* orthorhombic AgLi2Pd3Sc6 (space group Immm, no. 71): r2SCAN+D3(BJ)-ATM volume 18.3 Å^3/atom
* cubic CoGeTa (space group F-43m, no. 216): SevenNet-0 (machine-learned potential) volume 15.9 Å^3/atom
* trigonal ordered In0.5Al0.5Sb (space group P3m1, no. 156), -0.75% biaxial strain parallel to (0001): PBEsol volume 31.5 Å^3/atom
* triclinic AgF6Sn (space group P-1, no. 2), +3% biaxial strain parallel to (001): LDA volume 13.3 Å^3/atom [measured: unstrained AgF6Sn (P-1): volume = 14.73 Å³/atom (diffraction)]
* Y2O2BrI (space group P4mm): SCAN+rVV10 volume 22.0 Å^3/atom
* Rb2HfCl2I4 (space group C2/m): HSE06 volume 40.5 Å^3/atom
* Mg2HgPb (space group Fm-3m): LDA volume 21.8 Å^3/atom
* tetragonal LaO8V2Y (space group I-4m2, no. 119): AM05 volume 14.2 Å^3/atom
* Sr2Au (space group P-3m1): r2SCAN volume 42.3 Å^3/atom
* wurtzite GaAs (space group P63mc): LDA volume 22.3 Å^3/atom [measured: GaAs (F-43m): volume = 22.59 Å³/atom (diffraction)]
* trigonal Cs4Pb3Sb4Sn (space group P3m1, no. 156): HSE06 volume 43.0 Å^3/atom
* rhombohedral antimony: HSE06 volume 31.1 Å^3/atom [measured: volume = 30.20 Å³/atom (diffraction)]